Calculations on MgAl2Se2Te2 (C2) with HSE yield a calculated minimum vertical band gap of 2.821 eV, a Voigt–Reuss–Hill shear modulus of 18.60 GPa, a VRH-averaged elastic modulus E of 47.56 GPa, a ν_VRH of 0.279, an isotropic aggregate V_P of 3.889 km s⁻¹ and a polycrystalline transverse sound velocity of 2.154 km s⁻¹.
Experiment gives VTe2 (C2/m) a volume of 24.47 Å³/atom (diffraction). With rev-vdW-DF2, we obtain for hexagonal vanadium ditelluride (P63mc, No. 186) a cell volume per atom of 25 Å³ per atom.